Calculated properties

[r²SCAN] Pb₂(PO₄)I (P2₁/c): formation energy from the elements = -1.84 eV/atom
[HSEsol] Mg₁₆OTe₈S₇ (I-4): formation energy from the elements = -1.31 eV/atom
[r²SCAN] LaRuGe (P4/nmm): formation energy from the elements = -0.74 eV/atom
[r²SCAN] vanadium aluminium carbide MAX phase: formation energy from the elements = -0.59 eV/atom; vs experimental value: formation enthalpy = -188.3 kJ/mol (298 K, from measured equilibrium temperature)
[r²SCAN] Sc₆MgIr₅ (Immm): formation energy from the elements = -0.96 eV/atom
[r²SCAN] LaPt₃Zn₂ (P6/mmm): formation energy from the elements = -0.93 eV/atom
[r2SCAN+rVV10] Bi₃Te₄ (R-3m): formation energy from the elements = -0.19 eV/atom
[r2SCAN+rVV10] Mg₂CdSe₃ (Cc): formation energy from the elements = -1.21 eV/atom
[r²SCAN] Sc₄Te₂Se (R-3m): formation energy from the elements = -1.18 eV/atom
[r²SCAN] MoGa26As27 (F-43m): formation energy from the elements = -0.40 eV/atom
[r2SCAN+rVV10] Lu₂IrIn (Fm-3m): formation energy from the elements = -0.69 eV/atom
[r2SCAN+U] Na₃₂Mn₇NbO₃₂ (P1): formation energy from the elements = -1.80 eV/atom